Within DFT (PBEsol), rock-salt AgCl [Fm-3m] (on the lattice of AgBr) is found to have a theoretical lowest direct bandgap of 2.652 eV. As measured, unstrained AgCl (Fm-3m) has a smallest direct gap of 5.1 eV (roughly, at an unstated temperature, from the absorption edge).
Ga$_3$AlO$_6$ [Cm] was studied in SCAN, where its theoretical lowest direct bandgap equals 3.032 eV. Measurements on Al0.5Ga1.5O3 (alloy, monoclinic beta, C2/m) find a band gap of 5.15 eV (film, XPS energy loss onset).
Within rev-vdW-DF2, Ba$_2$ZrTiO$_6$ [Fm$\bar{3}$m] (-1.5% strain along the [110] axis, no transverse cell relaxation) is found to have a theoretical lowest direct bandgap of 2.401 eV.
GaAlPSb [P3m1] was studied in HSE06 hybrid DFT, where its theoretical lowest direct bandgap equals 0.802 eV.
Within rev-vdW-DF2, alpha-PbO [P4/nmm] is found to have a theoretical lowest direct bandgap of 2.188 eV. In experiments on it, the smallest direct gap is 2.84 eV (300 K, optical absorption).
Within HSE06 hybrid DFT, Ag4NBr [P-43m] is found to have a theoretical lowest direct bandgap of 1.235 eV.
MgAl$_2$SiO$_6$ [P$\bar{6}$m2] (at 3 gigapascals) was studied in DFT (PBE), where its theoretical lowest direct bandgap equals 1.581 eV.
Within PBEsol0, Sc$_2$Ge$_2$Te$_5$ [P$\bar{3}$m1] is found to have a theoretical lowest direct bandgap of 1.702 eV.
Within PBE+D3(BJ)+U, CaCu$_2$O$_2$ [I4$_1$/amd] (-1.6% strain applied along the [110] axis) is found to have a theoretical lowest direct bandgap of 2.158 eV.
Within HSE06@PBE, K$_4$CdP$_2$ [R$\bar{3}$m] (+3% strain applied along the [0001] axis) is found to have a theoretical lowest direct bandgap of 1.662 eV.
Within GFN1-xTB (tight binding), W2Mo2SSe7 [P3m1] (-2.4% biaxial strain in the (0001) plane) is found to have a theoretical lowest direct bandgap of 0.869 eV.
Ca$_2$WMoO$_8$ [C2] (-3.6% strain along the [010] axis, no transverse cell relaxation) was studied in optB88-vdW, where its theoretical lowest direct bandgap equals 3.200 eV.